Calculated properties

trigonal LuF₃ in P3̄m1 by PET-OMat-S (machine-learned potential) => volume 13.8 Å³ per atom
orthorhombic FeNbO₄ (100) surface in Cmmm, slab thickness = 9.8 Å by DFT-PBEsol (remark: not the ground state) => work function 5.59 eV
monoclinic Ti₂S₃Se in Cm, two-dimensional structure, layer count 3 by DFT-r2SCAN (remark: doubtful) => ionization potential 6.03 eV
rhombohedral Ti₄C₃N (112̄0) surface in R3̄m, slab thickness = 7.6 Å by DFT-PBEsol => surface energy 3.74 J/m²
trigonal MgZnO₂ (112̄0) surface in P3m1, slab thickness = 4.9 Å by DFT-r2SCAN => surface energy 1.38 J/m²
In3P2Sb in P3m1, (11-20) surface, 8.6 Å film by DFT-PBE => ionization potential 4.92 eV
trigonal Ga₆P₅As in P3m1, neutral H interstitial, 48-atom supercell by DFT-PBEsol => largest shift of a host atom 0.596 Å
hexagonal TaMoS₂Se₂ in P6̄m2, Fe incorporated on the Ta sublattice, on 1 of 4 sublattice sites by r²SCAN+D3(BJ) => lattice constant a 3.280 Å, lattice constant c 12.52 Å, mean distance from the doped site to its 6 nearest neighbours 2.346 Å, change in volume per atom -2.463 %
WN in P63mc, (10-10) surface, 9.9 Å film by DFT-r2SCAN => density of states within about 0.4 eV of the Fermi level 0.556 states/eV per atom
rock salt AgCl (110) surface, slab thickness = 11.9 Å by DFT-HSE06 => theoretical band gap 2.56 eV [measured: bulk AgCl (Fm-3m): band gap = 3.25 eV]
monoclinic NbHfSe₂Te₂ in P2/m by r²SCAN+rVV10 => theoretical band gap 0.00 eV
ZrSn2SeS5, sheet by DFT-r2SCAN (remark: doubtful) => ionization potential 6.73 eV
L12 TiCo₃ (111) surface, slab thickness = 6.1 Å by DFT-PBE (remark: doubtful: it includes the strain energy of another functional's geometry) => surface energy 2.28 J/m²
trigonal Ba₂SrSi₆ in P3̄m1 by DFT (LDA) (remark: doubtful: it includes the strain energy of another functional's geometry) => formation energy -0.43 eV per atom
hexagonal MoSeTe in P6₃mc, neutral Se-site vacancy, 24-atom supercell by r²SCAN+rVV10 => theoretical gap between filled and empty levels 0.122 eV
hexagonal Ta₂NbN₃ in P6̄, C incorporated on the N sublattice, on 1 of 18 sublattice sites by DFT-PBEsol => density of states within about 0.4 eV of the Fermi level 0.108 states/eV per atom